* BaInGe (P3m1): revTPSS density of states within about 0.2 eV of the Fermi energy 0.490 states/eV per atom, mean carrier speed at the Fermi energy 5.247 10⁵ m/s
* N (Cmcm), -1.5% uniaxial strain along [010]: B1WC calculated minimum direct band gap 9.142 eV; vs experimental value: N2 (Pa-3): optical gap 8.5 eV (film, 6 K, VUV absorption)